Computed values

Hf3OsCu2 (space group P4/mmm) by r²SCAN => maximum local moment m_max 0.28 μB, net magnetization 0.00 T, abs(P(EF)) 0.00 %, min(E_non-FM) − EFM -11.8 meV per magnetic atom
Zr2Ge (space group I4/mcm) by r²SCAN => shear modulus 90 GPa, Young's modulus 219 GPa
silver bismuth sulfide (space group R3̄m) by r²SCAN+D4 => volume per atom 21.9 Å³/atom; vs lab value: AgBiS2 (P-3m1): volume 22.79 Å³/atom (diffraction)
Li₂Se₄SnSr (space group I4̄2m) by r²SCAN => electronic contribution to the dielectric constant from r2SCAN 5.39
BCuS₂ (space group I4̄2d), (1 1 0) surface plane by HSE06, as a correction to r²SCAN+rVV10 => ionisation potential at the HSE06 level 5.90 eV, electron affinity χ calculated with HSE06 3.16 eV
BBaCuLaO₅ (space group P4bm), (1 1 3) surface plane by r²SCAN (remark: may be polar) => γ_surf 1.06 J/m2
O₁₂P₂SScTa (space group Cc), (0 1 0) surface plane by r²SCAN => ionisation energy 8.13 eV
LiNbNiO₄ (space group P4₃22) by HSE06 (remark: the magnetic order is undecided) => maximum local moment m_max 1.72 μB, net magnetization 0.31 T
PdTa (space group P4/nmm) by PBEsol => K0 227 GPa
BaAs2P (space group C2/m) by r²SCAN+rVV10 => volume per atom 26.7 Å³/atom
Y3GaO6 (space group Cmc21), element: O by r²SCAN, initial state alone => site-averaged O 1s BE (initial-state approximation) 526.17 eV, range of initial-state O 1s binding energies across sites 0.86 eV
Au₃Bi₂In (space group Cmcm) by r²SCAN+rVV10 => volume per atom 24.2 Å³/atom
PdSr₂ (space group Pnma), (1 0 0) surface plane by r²SCAN => work function 2.62 eV
CuAu-I-type MnPd, (2 1 1) surface plane by r²SCAN => work function 4.21 eV
GaPtZr₄ (space group P4/mcc), (0 0 1) surface plane by r²SCAN => work function 4.15 eV
AlBaGaS₄ (space group P4/nbm) by r²SCAN => net spin moment 0.00 μ_B/atom
CuHf₆N₄ (space group Cmcm) by HSE06 => theoretical E_gap 0.00 eV
MgO₄SnZn (space group P4₁22) by r²SCAN => net spin moment 0.00 μ_B/atom
In₃₂O₇₂SbSc₁₅ (space group P3) by r²SCAN => net spin moment 0.00 μ_B/atom
anti-CdCl2-type diyttrium carbide by r²SCAN+rVV10 => barrier height for layer gliding 8.90 meV Å⁻², barrier height for layer gliding (at the higher-barrier gap where there are two) 8.90 meV Å⁻²
RuIrO4 (space group Cmmm) by r²SCAN => volume per atom 10.5 Å³/atom
B₄Ti₃ (space group Immm) by PBEsol => volume per atom 9.5 Å³/atom
Mg2Ag5Al (space group Pbam) by LDA => volume per atom 16.1 Å³/atom
LiYI4 (space group P2/m), (101) surface by r²SCAN => γ_surf 0.09 J/m2